InCu2Bi [Pmmn]
functional: r²SCAN
formation energy: 0.06 eV atom⁻¹

AgAl3As2Te2 [P-4m2], +1.6% biaxial strain in the (100) plane, other dimensions held
functional: PET-OMAD-S (machine-learned potential)
strain energy per atom: 5.406 meV/atom
mean in-plane stress σ∥ (positive = tensile): 1.993 GPa

alpha-Ti [P63/mmc], -0.5% uniaxial strain along [11-20]
functional: TM
V/N: 17.1 Å³ per atom
measured: unstrained Ti (P63/mmc): volume = 17.66 Å³/atom (diffraction)

In2GaAlP4 [I-4]
functional: r2SCAN0
computed lowest direct band-gap energy E_dir: 3.152 eV

TlCdSbCl6 [P312]
functional: r²SCAN
formation energy: -1.17 eV atom⁻¹

Zr2TiPt3GeSi2 [Imm2], +2.25% shear strain between [010] and [001]
functional: r²SCAN
mean NN distance: 2.562 Å
shortest bond length from Ti to its first coordination sphere: 2.542 Å
longest Ti bond length in the first coordination shell: 2.554 Å

Ag3CuS2 [R-3m]
functional: HSE06
computed band gap: 2.57 eV
measured: Ag3CuS2 (room-temperature tetragonal, I41/amd): band gap = 1.05 eV (powder, 300 K, diffuse reflectance)

BeCd4S2Se3 [R3m]
functional: r2SCAN+D3(BJ)-ATM
remark: doubtful: it includes the strain energy of another functional's geometry
formation energy: -0.72 eV atom⁻¹

HfPdIn2 [P4/mmm]
functional: HSE06
computed band gap: 0.00 eV

In3GaSb2As6 [P3m1], with the lattice vectors of In3GaAl2As6
functional: GGA-PBEsol
computed band gap: 0.00 eV

MnCrB2 [Amm2]
functional: OFR2
V/N: 8.2 Å³ per atom

Na2BaSrAs2 [P-4m2]
functional: LDA (VWN)
electron effective mass: 0.17 mₑ

AgAuAl2S4 [I-4]
functional: PBEsol+D3
V/N: 20.3 Å³ per atom

PbSiTeO6 [P312]
functional: GGA-PBEsol
elastic stiffness c13: 64.29 GPa
elastic stiffness c33: 139.3 GPa
elastic stiffness c44: 44.69 GPa
polycrystalline Poisson's ratio ν (Hill average): 0.296
speed of sound (longitudinal, polycrystalline): 5.512 km/s
isotropic aggregate VS: 2.969 km/s

CdGa3 [P4/mmm], on the lattice of MgGa3
functional: TM
computed band gap: 0.00 eV

NaSrRhF6 [P312]
functional: AM05
formation energy: -2.70 eV atom⁻¹

ZrFeCo4 [F-43m]
functional: r²SCAN
magnetic moment: 1.44 μB per atom

aluminium monotelluride [Fm-3m]
functional: PBEsol+D3(BJ)
computed band gap: 0.00 eV

LiSr2AgP2 [P-6m2]
functional: GGA-PBEsol
remark: doubtful
low-frequency dielectric constant: 24.8

Cs2PbZn2Se3S [Cm]
functional: GGA-PBEsol
low-frequency dielectric constant: 16.4

SrCu5 [F-43m]
functional: HSE06
density of states within about 0.2 eV of the Fermi energy: 0.473 states/eV per atom

BaBe2PAs [I4mm]
functional: GGA-PBEsol
GH: 44.85 GPa
Hill-averaged Young's modulus: 110.1 GPa
elastic stiffness c11: 147.1 GPa
elastic stiffness c12: 20.71 GPa
elastic stiffness c13: 40.28 GPa
elastic stiffness c33: 110.6 GPa

Ta2Mo3 [R-3m], on the lattice of V2Mo3
functional: r²SCAN
lowest ω_opt(Γ) (< 0 if imaginary): 185.0 cm^-1

InAl4P4Sb [R3m]
functional: GGA-PBEsol
computed lowest direct band-gap energy E_dir: 0.679 eV